Calculations on a (310)-oriented surface of A15 V3Sb (Pm-3n) with r²SCAN yield a surface energy per unit area of 2.3 J m⁻². Calculations on Ca2Ni3Si5 (Ibam) with r²SCAN yield a modulus of rigidity of 62 GPa and a modulus of elasticity of 159 GPa. With r2SCAN with independent particles and HSE06's gap, where absorption reaches 1 per μm, we obtain for Be5Te3Se2 (C2) (remark: by direct transitions alone, 1.20 eV above the indirect gap) an absorption onset (α = 1 μm⁻¹) of 4.04 eV. With rev-vdW-DF2, we obtain for TiSBr (Pmmn) a ρ_calc of 4.15 g/cm³, an energy relative to the most stable decomposition products of 6 meV atom⁻¹ and an electronic DOS g(EF) of 0.50 per eV per atom. With r²SCAN, we obtain for BaCuScS3 (Cmcm) a κL along the highest-κ direction at room temperature (r2SCAN, BTE) of 4.32 W/mK. With r2SCAN's bands fitted to HSE06's (with spin-orbit coupling), we obtain for AgZn2AlSe4 (I-42m) a HSE06+SOC band gap of the bands used of 2.20 eV. Calculations on Bi2Se2S (Pnma) with AMSET without the carriers' screening of phonons (r2SCAN's bands fitted to HSE06's, with spin-orbit coupling) yield a relative contribution of polar optical phonons to electron scattering in the pure crystal at 600 K of 96 %, a thermoelectric power factor (PF) anisotropy ratio, best/worst axis, with electron doping optimised for the best axis (AMSET, T = 600 K) of 2.2, a (S²σ)_max along the best-performing axis (n-type, T = 600 K, AMSET) of 6.9 μW/(cm K²), an electrical conductivity at an electron concentration of 10¹⁹ cm⁻³ and 600 K (AMSET) of 22 S/cm and an electron mobility at n = 10¹⁹ cm⁻³ and 600 K (AMSET) of 14 cm²/Vs. Calculations on CdCN2 (R-3m) with DD-r2SCANH with spin-orbit coupling yield an excess of the smallest direct bandgap over the fundamental bandgap at the DD-r2SCANH level of 0.00 eV. Calculations on the (100) surface of Sr3AlP3 (Cmce) with r2SCAN+rVV10 yield a surface energy per unit area of 0.6 J m⁻². With r²SCAN, we obtain for a (112)-oriented surface of LaIr2Al2 (P4/nmm) a work function Φ of 3.9 eV. Calculations on Y3Ni2Zn9 (Immm) with r2SCAN+rVV10, with independent particles yield a film k at 365 nm of 2.28 and a film refractive index at 365 nm of 1.73. With r²SCAN, we obtain for SrAl12O19 (P6_3mc) a mean atomic volume of 9 Å³ per atom. With r²SCAN, we obtain for AcIr2Ge2 (P4/nmm) a calculated Eg of 0.0 eV. With r²SCAN, we obtain for cubic BaZrO3 (Pm-3m) a compression modulus of 163 GPa. Calculations on a (10-10)-oriented surface of Nb3AlC2 (P6_3/mmc) with r2SCAN+rVV10 yield a work function Φ of 4.0 eV. Calculations on Zn2Al2S5 (P2_1) with Meep, on r2SCAN+rVV10 with the gap of HSE06 yield a wire-grid polarization extinction ratio (PER) at 193 nm of 34.0 dB and a TM transmittance of the wire grid at 193 nm of 17 %. With r2SCAN, intrinsic part, bands filled at 300 K, we obtain for Hf2Zr2C3O (R-3m) a σSH (r2SCAN, spin ∥ spin current) of 82 ħ/e S/cm and a r2SCAN SHC of -407 ħ/e S/cm. Calculations on SiS2 (P4_2/nmc) with r2SCAN+rVV10 yield a mean atomic volume of 21 Å³ per atom. Measurements on SiS2 (I-42d) find a volume of 21.34 Å³/atom (diffraction). With Meep, on r2SCAN, we obtain for Mo4N3 (I4/mmm) a WGP ER (λ = 193 nm) of 20.5 dB and a transmission of the wire grid at 193 nm of 28 %. With r2SCAN+rVV10, we obtain for Sc3NCl3 (R-3) a total magnetic moment per atom of 0.0 μB/atom. Calculations on Al2Si (Fm-3m) with G0W0@r2SCAN yield a G0W0 quasiparticle lifetime of electrons 2 eV above the Fermi level of 6.0 fs, a G0W0 electron inelastic mean free path at 2 eV of 8.9 nm, a G0W0 electron inelastic mean free path at 5 eV of 3.1 nm, a quasihole lifetime at 2 eV from one-shot GW of 8.1 fs and a hole IMFP at 2 eV (G0W0) of 7.0 nm. Calculations on ZrGe2 (Cmcm) with r²SCAN yield a modulus of rigidity of 79 GPa and a modulus of elasticity of 193 GPa. Calculations on wurtzite GaP (P63mc) with r²SCAN yield a κL along the highest-κ direction at room temperature (r2SCAN, BTE) of 111.47 W/mK and a r2SCAN isotope effect P = (κ_pure − κ_nat)/κ_nat on the lattice thermal conductivity at room temperature of 10.2 %. With r2SCAN+U, we obtain for Sr2MnO4 (I4/mmm) a compression modulus of 138 GPa. Experimentally, Sr2MnO4 (I4/mmm) has a bulk modulus of 129 GPa (layered perovskite, quoted from earlier high-pressure experiment).